Calculated properties

When monoclinic Fe3RuPt8 (space group #12) is calculated with PBEsol (remark: not the ground state), the V/N is 14 Å3/atom.
When rhombohedral BaAgCl6 (space group #166) is calculated with HSE06, the V/N is 27 Å3/atom.
We ran HSE06 on RhAl3 (space group P63/mmc) and found that its V/N is 15 Å3/atom.
When MoB (space group I41/amd) is calculated with r2SCAN+rVV10+SOC, the V/N is 10 Å3/atom. Experimentally, it has a volume of 10.23 Å³/atom (diffraction).
When trigonal Pb3Se2Te (space group #164) is calculated with TM, the V/N is 30 Å3/atom.
We ran HSE06+D3(BJ) on triclinic HfZrTiTe3S3 (space group #1) and found that its V/N is 24 Å3/atom.
We ran r2SCAN+SOC on tetragonal Sc4SiGeS2 (space group #119) and found that its V/N is 19 Å3/atom.
When cubic RaSrMgMoO6 (space group #216) is calculated with r2SCAN, the V/N is 13 Å3/atom.